| formula | space group | system | functional | result | experiment |
|---|---|---|---|---|---|
| Sc₇Ge₂Te₂ | Imm2, No. 44 | - | PET-OMat-S (machine-learned potential) | average volume per atom 22.6 Å^3/atom | - |
| LaNiGe2 | Pnma | (001) surface, 15.7 Å film | r2SCAN+rVV10 | calculated band-gap energy 0.00 eV | - |
| CdZn3Se4 | Cm | neutral Zn-on-Cd antisite, 32-atom cell | N12-SX | calculated max. energy gap near E_F 2.148 eV; calculated electronic gap between occupied and empty levels 2.148 eV | CdZn3Se4 (alloy, F-43m): band gap = 2.46 eV (film, 15 K, photoluminescence) |
| AgCuIn4 | Cccm | Li substituting for Cu, 1 in 6 | r2SCAN meta-GGA | lattice parameter along the a axis 5.501 Å; unit-cell parameter b 9.614 Å; c-axis length 9.577 Å; doped-site bond distance d_avg, averaged over the 10 nearest neighbours 2.884 Å; relative change in volume per atom 0.703 % | - |
| Ti3Mo2Si3C8 | P3m1 | Al substituting for Si (site 1 of 3), 8.33% Al | DFT (PBEsol) | near-Fermi-level density of states (DOS, window half-width ≈ 0.4 eV) 0.346 states/eV per atom | - |
| In₄GaAl₃N₈ | P3m1, No. 156 | Sn_Al (site 3 of 3), substitution level 1/9 | DFT (PBEsol) | substitutional energy 3.24 eV | - |
| (111)-oriented L12 MnPd₃ surface | Pm3̄m, No. 221 | 8.9 Å thick | HISS | work function Φ 4.71 eV | - |
| (010)-oriented SrSnS₂ surface | P2₁/m, No. 11 | 6.2 Å thick | HSE06 hybrid DFT | ionization potential (IP) 4.73 eV | - |
| ZnY₂GeN₄ | Fmm2, No. 42 | - | PET-MAD-S 1.6 (machine-learned potential) | average volume per atom 14.7 Å^3/atom | - |
| Fe2Ru3CoAl6 | Amm2 | - | PET-OMat-S (machine-learned potential) | v_t (polycrystal) 3.402 km s⁻¹; Debye temperature Θ_D from the average sound velocity 484.1 K | - |
| SnGeSi₁₂ | R3m, No. 160 | Oᵢ (q = 0), 56-atom supercell | HSE06 hybrid DFT | calculated max. energy gap near E_F 0.405 eV; calculated electronic gap between occupied and empty levels 0.405 eV | - |
| (100)-oriented Ag₂CuSnSe₄ surface | I4̄, No. 82 | 8.8 Å thick | HSEsol | calculated band-gap energy 0.00 eV | - |
| Au₁₂CuIn₃ | Amm2, No. 38 | V_Au (q = 0) (site 5 of 7), 32-atom supercell | TM | near-Fermi-level density of states (DOS, window half-width ≈ 0.4 eV) 0.327 states/eV per atom | - |
| BaS3 | Aea2 | - | r2SCAN meta-GGA | E_f -1.28 eV/atom | - |
| Zr₃Pt₅ | P4/mmm, No. 123 | - | DFT (PBEsol) | near-Fermi-level density of states (DOS, window half-width ≈ 0.4 eV) 0.461 states/eV per atom | - |
| Pd₁₃Al₉ | P3̄m1, No. 164 | Zn_Al (site 1 of 3), substitution level 1/18 | r2SCAN+rVV10 | near-Fermi-level density of states (DOS, window half-width ≈ 0.4 eV) 0.307 states/eV per atom | - |